HSE06 gives an atomically thin sheet of ordered HfSe$_{1.5}$S$_{0.5}$ a calculated band-gap energy of 1.21 eV.
GGA-PBE gives neutral Se$_{Hf}$ in a sheet of HfZrTiSe$_{6}$ (36-atom simulation cell) a thickness between the outermost atoms of 3.155 Å, a mean radial shift ⟨Δr⟩ of the defect's first neighbours (negative if inward) of -0.037 Å and a largest displacement magnitude among host-lattice atoms of 0.063 Å.
LDA gives LuAP (LuAlO$_{3}$) [R3c] a calculated band-gap energy of 5.07 eV.
revPBE predicts that neutral V$_{Se}$ in a sheet of germanium selenide (GeSe) (36-atom simulation cell) has a VBM depth below vacuum of 4.06 eV.
r²SCAN gives C54-titanium disilicide a formation energy per atom of -0.53 eV atom⁻¹. In the lab, TiSi2 (Fddd) shows a formation enthalpy of -170 kJ/mol (give or take 0.029, by high-temperature calorimetry).
r²SCAN gives TaW$_{2}$Mo [Cmm2] (remark: doubtful: it includes the strain energy of another functional's geometry) a formation energy per atom of -0.06 eV atom⁻¹.
PW91 predicts that Cu$_{3}$SbSe$_{4}$ [Fmm2] has a DOS within ~0.4 eV of E$_{F}$ of 0.374 states/eV per atom.
HSEsol gives ordered Sn$_{0.5}$Si$_{0.5}$O$_{2}$ [P2] a calculated band-gap energy of 4.45 eV.
GGA-PBEsol gives the (010) PtNiGeSi surface [Pmc2$_{1}$] (5.9 Å thick) a surface energy of 1.96 J m⁻².
GGA-PBE gives the (10$\bar{1}$0) hcp cobalt surface (6.5 Å thick) a DOS within ~0.2 eV of E$_{F}$ of 1.000 states/eV per atom, a spin polarization P close to the Fermi level of -71.72 % and a maximum local spin moment of 1.805 μ_B.
GGA-PBEsol predicts that the (11-20) surface of MgNiO2 [R-3m] (6.0 Å film) has a maximum local spin moment of 1.332 μ_B.
LDA gives an atomically thin sheet of Pt$_{4}$O$_{4}$SeS$_{3}$ [P3m1] (2-layer stack) (remark: doubtful) a vacuum work function of 4.62 eV.
rSCAN predicts that the (100) surface of Te5Se [P2] (5.8 Å film) (remark: doubtful: it includes the strain energy of another functional's geometry) has a surface energy of 0.38 J m⁻².
GGA-PBE gives the (110) surface of Fe2CuNi [P4/mmm] (5.4 Å film) a vacuum work function of 4.51 eV.
GGA-PBEsol predicts that cadmium sulfide (CdS) [P6$_{3}$/mmc] has a formation energy per atom of -0.51 eV atom⁻¹. Experiment gives CdS (α, wurtzite, P63mc) a formation enthalpy of -34.5 kcal/mol, or -0.748 eV/atom (298 K).
HSE06@PBE gives Al4PSb2As [Cm] a calculated band-gap energy of 1.53 eV.
PBE0@PBE gives ZrGeTe4 [Cmc21] a calculated minimum direct band gap of 1.608 eV.
r²SCAN+D3(BJ)-ATM predicts that MgZn$_{3}$Sn$_{2}$O$_{8}$ [R$\bar{3}$m] has an elastic Debye temperature θ$_{D}$ of 458.6 K.
GGA-PBEsol predicts that C$_{P}$ (next to 1 Mo, 3 Ta and 2 W) in TaWMoP$_{3}$ [Cm] (doped with 5.56% carbon) has a DOS within ~0.4 eV of E$_{F}$ of 0.430 states/eV per atom.
PET-OMat-S (machine-learned potential) gives an atomically thin sheet of W$_{2}$Mo$_{2}$TeSe$_{7}$ a ΔE$_{mix}$ vs. isostructural 2D WMoTe$_{4}$ and 2D WMoSe$_{4}$ of -6.245 meV atom⁻¹.
HSE06 predicts that a (10$\bar{1}$0)-oriented surface of silver bifluoride (AgHF$_{2}$) [R$\bar{3}$m] (8.9 Å thick) has a calculated minimum direct band gap of 2.725 eV.
GGA-PBEsol gives KNbO3 [Pm] a lattice parameter along the a axis of 3.970 Å, a unit-cell parameter b of 3.970 Å and a lattice constant c of 4.060 Å. When KNbO3 (Pm) is measured, a = 4.05, b = 3.992, c = 4.021 Å (nanostructure, on the paper's own axes).
PW91 predicts that HfZrCN [R3m] has a DOS within ~0.4 eV of E$_{F}$ of 0.236 states/eV per atom.
GGA-PBE gives Al$_{Si}$ in willemite-II silicon nitride (sublattice concentration 1/12) an energy of substitution of 0.91 eV.
GGA-PBEsol predicts that the (10$\bar{1}$0) Co$_{2}$PtSi$_{6}$ surface [P$\bar{3}$m1] (13.2 Å thick) has a vacuum work function of 4.94 eV.
GGA-PBEsol gives a (10$\bar{1}$0)-oriented surface of iron palladium (FePd) [P6$_{3}$/mmc] (9.3 Å thick) a total magnetic moment per atom of 1.61 Bohr magnetons per atom.
GGA-PBE gives In substituting for Ge in Ti3VSi2Ge2 [Pmmm] (1 in 8) an energy of substitution of 1.31 eV.
revTPSS gives a (100)-oriented surface of titanium orthosilicate (TiSiO$_{4}$) [Cmmm] (9.5 Å thick) an EA of 6.75 eV.
PET-OMat-S (machine-learned potential) gives Sn5Si2Ge3 [R3m] a mean atomic volume of 29.3 Å3/atom.
r²SCAN predicts that the (11$\bar{2}$0) NbMoN$_{2}$ surface [P3m1] (4.4 Å thick) has a surface energy of 2.72 J m⁻².
SevenNet-l3i5+D3(BJ) (machine-learned potential) predicts that In3Al3S2Se4 [Cm] has a formation energy per atom of -0.60 eV atom⁻¹.
HSE06@PBE predicts that the (100) ordered Ge$_{0.5}$Si$_{0.5}$O$_{2}$ surface [P$\bar{4}$2$_{1}$m] (6.5 Å thick) has a calculated band-gap energy of 4.67 eV.